Q: What does PBE give for PbFCl-type SrFBr (ε_[110] = -1%, uniaxial)?
A: The lattice parameter a is 4.224 Å, the c lattice constant is 7.638 Å, the ρ is 4.545 g/cm3, the ⟨dNN⟩ is 2.767 Å, the shortest F–neighbor distance in the first coordination shell is 2.533 Å and the d_max from F to its first coordination shell is 2.533 Å.
In the lab, unstrained SrFBr (PbFCl type, P4/nmm) shows a = 4.218, c = 7.337 Å.

Task: estimate the PBEsol result for orthorhombic HfZrTi2O8 (#44) (+0.8% (001) biaxial strain).
Answer: lattice parameter a 6.720 Å, lattice parameter b 6.733 Å, c lattice constant 6.143 Å, ρ 5.896 g/cm3, ⟨dNN⟩ 1.967 Å and shortest Hf–neighbor distance in the first coordination shell 2.067 Å

Q: What does PBE give for hexagonal RbCa4AsO3 (#187)?
A: The lattice parameter a is 7.429 Å, the c lattice constant is 4.716 Å, the ρ is 2.716 g/cm3, the ⟨dNN⟩ is 2.399 Å, the shortest O–neighbor distance in the first coordination shell is 2.191 Å and the d_max from O to its first coordination shell is 2.241 Å.

Q: What does PBEsol give for HgZnSiSe2S2 (P-4)?
A: The lattice parameter a is 5.303 Å, the c lattice constant is 11.33 Å, the ρ is 5.380 g/cm3, the ⟨dNN⟩ is 2.293 Å, the shortest Se–neighbor distance in the first coordination shell is 2.292 Å and the d_max from Se to its first coordination shell is 2.636 Å.

Task: estimate the r2SCAN result for Sr4Fe4O11 (Cmmm).
Answer: lattice parameter a 7.670 Å, lattice parameter b 10.97 Å, c lattice constant 5.467 Å, ρ 5.414 g/cm3, ⟨dNN⟩ 2.038 Å and shortest Sr–neighbor distance in the first coordination shell 2.526 Å
Measurements on it find a = 7.702, b = 10.974, c = 5.473 Å (diffraction, on the paper's own axes).

Task: estimate the PBE result for cubic Sm3La2Fe3Ga2 (#199).
Answer: lattice parameter a 9.588 Å

Task: estimate the PBE result for rhombohedral InBP2 (#160).
Answer: lattice parameter a 3.683 Å, c lattice constant 18.93 Å, ρ 4.204 g/cm3 and ⟨dNN⟩ 2.136 Å

Task: estimate the PBE result for rhombohedral cobalt monoaluminide (CoAl) (#166) (+0.5% (0001) biaxial strain).
Answer: lattice parameter a 2.723 Å, c lattice constant 24.44 Å, ρ 5.453 g/cm3, ⟨dNN⟩ 2.471 Å, shortest Al–neighbor distance in the first coordination shell 2.503 Å and d_max from Al to its first coordination shell 2.857 Å
Experimentally, unstrained Co0.4989Al0.4989 (alloy, B2, Pm-3m) has a density of 6000 kg/m³ (polycrystal).